DFT results

At the DFT (PBEsol) level, InAlP₂ in P3m1 shows an elastic Debye temperature of 369.9 K.

At the DFT (r2SCAN) level, Zr₂MoN in P6₃/mmc shows a density of 7.604 g/cm³, a mean distance to the nearest neighbour of 2.446 Å, a lattice constant a of 3.175 Å, a lattice constant c of 14.63 Å and a mean distance from the Mo site to its 12 nearest neighbours of 3.058 Å.

At the GFN1-xTB (tight binding) level, Ga₂AlAs₃ in I4̄m2 shows a lowest optical phonon at the zone centre (negative if imaginary) of 58.20 cm⁻¹.

According to DFT (PBEsol), NiCu in R3̄m (at the lattice parameters of PtCu) (remark: doubtful) has a density of states within about 0.2 eV of the Fermi level of 1.111 states/eV per atom and a spin polarisation near the Fermi level of -50.65 %.

According to PET-OMAD-S (machine-learned potential), Hf₂ZrC₂N in P3m1 has an elastic constant C44 of 185.4 GPa, a Poisson's ratio (Hill average) of 0.218, a longitudinal speed of sound in a polycrystal of 6.378 km/s, a transverse speed of sound in a polycrystal of 3.830 km/s and an elastic Debye temperature of 549.3 K.

According to r2SCAN+D3(BJ), SiC in Cmmm has a longest distance from C to its first shell of neighbours of 1.370 Å.

At the hybrid DFT (HSE06) level, half-Heusler HfNiSi (pressure: 2 GPa) shows a theoretical band gap of 0.9 eV.

According to hybrid DFT (HSE06), zinc-blende BeSe (pressure: 5 GPa) has a theoretical smallest direct gap of 6.007 eV. When BeSe (zincblende, F-43m) at ambient pressure is measured, the smallest direct gap is 5.5 eV (direct gap at zone centre).

At the DFT (PBEsol) level, antiperovskite La₃AlN shows an electron-phonon coupling constant λ of 0.398 and an electrons' mean free path at 300 K of 5.760 nm.

At the DFT (PBEsol) level, Al2AsSb in P-4m2 (+1.5% biaxial strain in the (001) plane, other dimensions held) shows a mean electron effective mass of 0.10 electron masses.

At the DFT (PBEsol) level, ZnGeN₂ in R3̄m (biaxially strained by +1.2% in the (0001) plane) shows a mean electron effective mass of 0.50 electron masses.

At the DFT (PBEsol) level, NiSi₃P₄ in I4̄2m (biaxially strained by -3% in the (001) plane) shows a volume of 17 Å³ per atom. When unstrained NiSi3P4 (I-42m) is measured, the volume is 17.22 Å³/atom (diffraction).

According to DFT (r2SCAN), In in I4/mmm has a volume of 26 Å³ per atom. Measurements on In (I4/mmm) find a volume of 26.02 Å³/atom (diffraction).

At the MACE-MPA-0 (machine-learned potential) level, In₂BAs₂Sb in I4̄m2 (remark: doubtful: it relaxed to a cell whose proportions differ from the given one's by over 8%; without LO-TO splitting) shows a highest zone-center phonon frequency of 371 cm⁻¹.

At the PBEsol+D3(BJ) level, half-Heusler LiAlSi (biaxially strained by -1% in the (110) plane) shows a volume of 16 Å³ per atom. In the lab, unstrained LiAlSi (F-43m) shows a volume of 17.38 Å³/atom (diffraction).

At the PBEsol0 level, LiCoSe₂ in R3̄m shows a theoretical band gap of 1.9 eV.

According to DFT (r2SCAN), Mo3Al5 in P4/mmm (on the lattice of Nb3Al5) has a density of states within about 0.2 eV of the Fermi level of 0.801 states/eV per atom.

According to PET-OMAD-S (machine-learned potential), rock-salt RbBr in Fm3̄m has a longitudinal speed of sound in a polycrystal of 2.505 km/s, a transverse speed of sound in a polycrystal of 1.408 km/s and an elastic Debye temperature of 136.3 K. Measurements on RbBr (Fm-3m) find a longitudinal speed of sound of 2.587 km/s (NaCl structure, polycrystal, derived from elastic constants and density, VRH average), a transverse speed of sound of 1.387 km/s (rock salt, single crystal, 295 K, Hill average of single-crystal constants, ultrasonic pulse) and a Debye temperature of 135 K (calorimetric).

According to DFT (PBEsol), InB2N2P in P3m1 has a formation energy of -0.2 eV per atom.

According to rigid-ion Morse (force field), rock-salt CaO (+1.6% uniaxial strain parallel to [111]) has a volume of 14 Å³ per atom. Measurements on unstrained CaO (Fm-3m) find a volume of 13.92 Å³/atom (300 K, diffraction).

At the MACE-MPA-0 (machine-learned potential) level, SrGaSnH in P3m1 (biaxially strained by +1.6% in the (0001) plane) shows a lowest optical phonon at the zone centre (negative if imaginary) of 94.53 cm⁻¹.

According to DFT (PBE), CsK₃I₄ in Pm3̄m has a theoretical band gap of 3.7 eV.

At the DFT (PBEsol) level, Ag in Fm-3m (+0.75% biaxial strain in the (001) plane) shows a density of 10.72 g/cm³, a mean distance to the nearest neighbour of 2.860 Å, a shortest distance from Ag to its first shell of neighbours of 2.860 Å, a longest distance from Ag to its first shell of neighbours of 2.888 Å and a strain normal to the (001) plane of -1.227 %. Experiment gives unstrained Ag (Fm-3m) a density of 10.5 g/cm³ (pure).

At the DFT (PBEsol) level, TaVWC₂ in R3m shows a bulk modulus of 303 GPa.

According to HSE06@PBE, ZrSiC₂ in P3m1 (under uniaxial strain of +2.4% in the [112̄0] direction, other dimensions fixed) has a theoretical smallest direct gap of 1.727 eV.

At the DFT (PBEsol) level, zinc-blende BAs shows a lattice constant a of 4.778 Å, a density of 5.222 g/cm³ and a mean distance to the nearest neighbour of 2.069 Å. Measurements on it find a = 4.78 Å (powder X-ray diffraction) and a density of 5.22 g/cm³ (zincblende, 300 K).

At the PET-MAD-S 1.6 (machine-learned potential) level, BAl₂P₃ in I4̄m2 shows a mean lattice thermal conductivity at 300 K of 59.93 W/(m K), a lattice thermal conductivity across the c axis at 300 K of 65.77 W/(m K) and a mean lattice thermal conductivity at 300 K with a single isotope of each element of 60.54 W/(m K).

According to MACE-MPA-0 (machine-learned potential), NbMoCo₆ in P6̄m2 has a lowest optical phonon at the zone centre (negative if imaginary) of 123.7 cm⁻¹.

According to DFT (PBEsol), rutile-type RhO₂ (pressure: 1.5 GPa) has a resistivity from phonons at 300 K (in the basal plane) of 9.260 μΩ cm, a resistivity from phonons at 300 K (along c) of 12.19 μΩ cm, an electron-phonon coupling constant λ of 0.171 and an electrons' mean free path at 300 K of 12.11 nm. Measurements on RhO2 (P42/mnm) find a resistivity of 80 μΩ cm (film, 295 K).

According to hybrid DFT (HSE06), MgZnO2 in P4/mmm (+0.8% biaxial strain in the (110) plane) has a theoretical smallest direct gap of 4.544 eV. Measurements on MgZnO2 (alloy, P63mc) find a band gap of 4.5 eV (film).

At the DFT (PBEsol) level, Cs₃NaI₄ in Pm3̄m shows a mean electron effective mass of 0.39 electron masses.

At the DFT (PBEsol) level, HfZr₂NbN₄ in P6̄m2 shows a volume of 11 Å³ per atom.